rhombohedral ordered Sc₀.₅Ga₀.₅N in R3̄m ((101̄0) biaxial strain, ε∥ = +1%, ε⊥ = 0) was studied in PET-OMat-S (machine-learned potential), where its E(ε) − E(0) equals 3.156 meV/atom and its half-trace of the in-plane stress tensor (compression negative) equals 4.595 GPa.

MgSiN2 in R3m (on the lattice of MgGeN2) was studied in DFT (PBEsol), where its elastic constant C33 equals 240.2 GPa, its elastic constant C44 equals 60.07 GPa, its Poisson's ratio (Hill) equals 0.216, its longitudinal sound velocity vl (polycrystalline) equals 8.323 km/s, its speed of sound (shear waves, polycrystal) equals 5.009 km/s and its ΘD (elastic) equals 721.0 K. Experimentally, unstrained MgSiN2 (Pna21) has a Poisson's ratio of 0.246 (powder), a longitudinal speed of sound of 10.33 km/s (polycrystal), a transverse speed of sound of 5.99 km/s (polycrystal) and a Debye temperature of 900 K (polycrystal, from elastic constants).

Ag in Fm-3m was studied in SCAN, where its mean Fermi velocity ⟨vF⟩ equals 14.64 10⁵ m/s, its modulus of rigidity (Hill average) equals 31.46 GPa, its E_Hill equals 86.18 GPa, its elastic constant C11 equals 132.5 GPa, its elastic constant C12 equals 99.05 GPa and its elastic constant C44 equals 48.00 GPa. As measured, it has a shear modulus of 30.3 GPa (293 K, isotropic aggregate), a Young's modulus of 76 GPa (fcc), a C11 of 124 GPa (single crystal, 300 K), a C12 of 89.7 GPa (single crystal, 293 K, isothermal) and a C44 of 46 GPa (cubic, single crystal, 298 K).

tetragonal La₂CrO₆ in I4̄2m (-0.5% equibiaxial strain in (001)) was studied in WC (remark: doubtful), where its direction-averaged hole mass mh (harmonic mean) equals 2.353 m₀.

MgAl2ZrO6 in R32 was studied in DFT (PBEsol), where its ΔEf equals -3.09 eV per atom.

BaSi in Cmcm (+3% biaxial strain in the (001) plane, other dimensions held) was studied in DFT (PBEsol), where its average nearest-neighbor distance ⟨dNN⟩ equals 2.955 angstrom, its shortest bond length from Ba to its first coordination sphere equals 3.427 angstrom and its distance from Ba to its farthest first-shell neighbor equals 4.291 angstrom.

rhombohedral ordered CdSe₀.₅Te₀.₅ in R3m was studied in DFT (PBE), where its energy relative to the Pmc21 phase equals 3.74 meV/atom.

Within optB86b-vdW, rhombohedral Ag₂TaNbO₆ in R3 is found to have a direction-averaged hole mass mh (harmonic mean) of 1.777 m₀.

tetragonal PbTiO3 in P4mm (+1.2% biaxial strain in the (100) plane) was studied in GW (G0W0 from PBE), where its computed minimum vertical band gap equals 4.319 eV.

Within DFT (PBE), tetragonal Ba₄PbTi₅O₁₅ in P4/mmm (-1% axial strain in the [110] direction) is found to have a volume of 12.8 Å³ per atom.

monoclinic KNaH₂Te₂ in Pm was studied in WC, where its volume equals 26.1 Å³ per atom.

Au3Cu5Sn8 in Pm was studied in PET-OMat-S (machine-learned potential) (remark: without LO-TO splitting), where its highest Γ-point phonon frequency equals 231 cm^-1.

trigonal TaNbVN₃ in P3m1 was studied in DFT-LDA, where its density of states within about 0.2 eV of the Fermi energy equals 0.127 states/eV per atom.

rhombohedral TiSn₃S₈ in R3̄m (+1.5% equibiaxial strain in (0001)) was studied in DFT-LDA, where its computed minimum vertical band gap equals 0.347 eV.

hexagonal ScVSe₂Te₂ in P6̄m2 was studied in LAK, where its magnetic moment per atom equals 0.23 μ_B/atom.

Within HSE06@PBE, trigonal HfSiC₂ in P3m1 (ordered, space group P3m1, 12% unlike pairs) is found to have a computed band gap of 1.47 eV.